Computed values

Calculations on a neutral Cd monovacancy (site 2 of 2) in ordered Cd₀.₂₅Zn₀.₇₅O (space group P3m1, no. 156) (48-site supercell) with HSE03 yield a theoretical width of the largest electronic gap close to EF of 0.891 eV, a theoretical occupied-unoccupied gap of 0.000 eV and a largest local magnetic moment (spin contribution) of 0.491 μ_B. In the lab, Cd0.25Zn0.75O (alloy, P63mc) shows a band gap of 2.46 eV (film, near-band-edge luminescence).

With GGA-PBEsol, we obtain for RuCoAl₂ (space group P4/mmm, no. 123) a formation energy of -0.60 eV/atom.

With RPBE, we obtain for a (112̄0)-oriented ordered ZnS₀.₅Se₀.₅ surface (space group R3m, no. 160) (3.9 Å thick layer) a surface energy per unit area of 0.26 J m-2.

With MACE-MPA-0 (machine-learned potential), we obtain for a (010)-oriented hafnium(IV) oxide surface (space group P2₁2₁2, no. 18) (10.3 Å thick layer) a surface energy per unit area of 2.68 J m-2.

Calculations on a (010)-oriented YIn₂N₃ surface (space group Immm, no. 71) (7.2 Å thick layer) with PBE0@PBE yield an ionisation energy of 5.01 eV.

With LDA, we obtain for a substitutional W impurity at the Mo site in MoSTe (space group P6₃mc, no. 186) (substituted fraction x = 1/8) a theoretical width of the largest electronic gap close to EF of 0.349 eV and a theoretical occupied-unoccupied gap of 0.349 eV.

With vdW-DF-cx, we obtain for a substitutional Mo impurity at the vanadium site in iron orthovanadate-II (substituted fraction x = 1/6) (remark: not the ground state) a net μ_spin per cell of 29 μ_B and a largest local magnetic moment (spin contribution) of 3.901 μ_B.

Calculations on a (112̄0)-oriented CdSiN₂ surface (space group R3m, no. 160) (9.4 Å thick layer) with SCAN yield an ionisation energy of 5.15 eV.

Calculations on a (110)-oriented B2 rhodium aluminide surface (space group Pm3̄m, no. 221) (12.7 Å thick layer) with GGA-PBE yield a surface energy per unit area of 1.78 J m-2.

Calculations on VSnTe₄ (space group P2/m, no. 10) with r2SCAN+rVV10 yield a DOS within ~0.4 eV of EF of 0.636 states/eV per atom and a largest local magnetic moment (spin contribution) of 1.721 μ_B.

Calculations on Cl substituting for S (next to 4 Zn) in MgZnSSe (space group P3m1) (1 in 12) with r²SCAN (remark: doubtful: the moment doesn't fit the electron count, so bands are partly filled on this k-mesh) yield a net μ_spin per cell of 0.556 μ_B and a largest local magnetic moment (spin contribution) of 0.020 μ_B.

With r²SCAN, we obtain for Zr₈Nb₄CN₁₁ (space group P3̄m1, no. 164) a DOS within ~0.4 eV of EF of 0.342 states/eV per atom.

With GGA-PBE, we obtain for In substituting for Si (next to 3 Ge, 2 Si and 5 W) in W3GeSi5 (space group Fmm2) (1 in 15) (remark: doubtful: it includes the strain energy of another functional's geometry) an energy of substitution of 2.29 eV.

With r²SCAN, we obtain for a (001)-oriented film of ordered W₀.₅Mo₀.₅ (thickness ≈ 9 Å, indexed as {110} in the underlying cubic cell, Ta substituted for the outermost Mo) a DOS within ~0.2 eV of EF of 0.658 states/eV per atom.

Calculations on a (110)-oriented magnesium metavanadate surface (space group C2/m, no. 12) (9.8 Å thick layer) with LDA (remark: doubtful: it includes the strain energy of another functional's geometry) yield a surface energy per unit area of 0.80 J m-2.

With AM05, we obtain for a (001)-oriented B1 muriate of potash surface (18.7 Å thick layer) (remark: doubtful: it includes the strain energy of another functional's geometry) a surface energy per unit area of 0.08 J m-2. As measured, the (001) surface of KCl (Fm-3m) has a surface energy of 0.11 J/m² ((001) face, extrapolated to 0 K, cleavage or contact angle).